MoSi<sub>2</sub>Ta<sub>2</sub> [P4/mbm]; LDA; V/N 15 Å³/atom
AsHfPTi [P6<sub>3</sub>mc]; revTPSS; formation energy from the elements -1.2 eV/atom
Ag<sub>2</sub>LaPb<sub>2</sub> [I4/mmm]; PET-OMat-S (machine-learned potential); formation energy from the elements -0.2 eV/atom
B2 RuTi, -1.5% uniaxial strain along [111]; r²SCAN; V/N 14 Å³/atom [lab value: unstrained RuTi (Pm-3m): volume = 14.47 Å³/atom (diffraction)]
F<sub>3</sub>P [Ama2]; GW (G0W0@HSE06); strong-absorption onset (α = 10 μm⁻¹) 10.94 eV; R(589 nm) 2.153 %; refractive index at a wavelength of 589 nm 1.344; extinction coefficient at 589 nm 0.000; refractive index at a wavelength of 193 nm 1.399; extinction coefficient at 193 nm 0.000
Bi<sub>2</sub>FeO<sub>6</sub>Sr [R3], +3% uniaxial strain along [0001], other dimensions held; HSE; net magnetic moment μ 0.4 μB per atom
NiPd<sub>5</sub>Si<sub>6</sub> [C2/m]; GGA-PBEsol; average Pd-site bond length (first coordination sphere) 2.751 angstrom
ordered Sr<sub>0.5</sub>Ca<sub>0.5</sub>O [R-3m], +2% biaxial strain in the (0001) plane, other dimensions held; GGA-PBEsol; conduction-band effective mass 0.53 mₑ
infinite-layer CuO<sub>2</sub>Sr, -3.6% biaxial strain in the (100) plane; HSE; V/N 13 Å³/atom
AgAlSiTe4 [I-4]; SCAN+rVV10; formation energy from the elements -0.2 eV/atom
AlCuZr [P-62m]; PET-OMAD-S (machine-learned potential); V/N 16 Å³/atom
Al<sub>2</sub>MoTi<sub>3</sub> [P-3m1]; PET-OMat-S (machine-learned potential); V/N 16 Å³/atom
Au3NbTe4 [P-42m]; r²SCAN; calculated density 8.594 g/cm^3; average nearest-neighbor distance ⟨d<sub>NN</sub>⟩ 2.720 angstrom
In<sub>4</sub>O<sub>9</sub>Pb<sub>3</sub> [R32], on the lattice of Ba3In4O9; r²SCAN; conduction-band effective mass 0.68 mₑ
CdK<sub>2</sub> [P6/mmm]; HSE; V/N 46 Å³/atom
Fe<sub>3</sub>Ga<sub>3</sub>HfRh<sub>3</sub>Ti<sub>2</sub> [Imm2]; r²SCAN; calculated density 9.873 g/cm^3; average nearest-neighbor distance ⟨d<sub>NN</sub>⟩ 2.563 angstrom; a-axis lattice constant 4.236 angstrom; length of lattice vector b 12.71 angstrom; lattice constant c 5.997 angstrom; mean distance between the rhodium site and the 14 closest atoms 2.767 angstrom